| Crystal | Space group | System | Theory | Result | expt. |
|---|---|---|---|---|---|
| TiTa intermetallic | Cmmm | - | DFT (LDA) | density of states at the Fermi level 1.732 states/eV per atom; average v_F 3.694 10⁵ m/s | - |
| FeCoPdAu intermetallic | Pmmm | +3% shear deformation between [001] and [100] | DFT-PBEsol | density of states within about 0.2 eV of the Fermi energy 0.860 states/eV per atom; average v_F 3.125 10⁵ m/s; spin polarization ratio near the Fermi energy -68.75 %; largest atomic spin magnetic moment 3.006 μB; elastic strain energy 4.775 meV/atom; τ 3.855 GPa | - |
| BeZnS2 (beryllium zinc sulfide) | P3m1 | -3% (0001) biaxial strain | DFT-PBE | strain perpendicular to the (0001) plane 1.383 % | - |
| Li2O | Pn-3m | at 2 GPa | PBE+D3(BJ) | cell volume per atom 11 A^3/atom | Li2O (Fm-3m) at ambient pressure: volume 8.18 Å³/atom (diffraction) |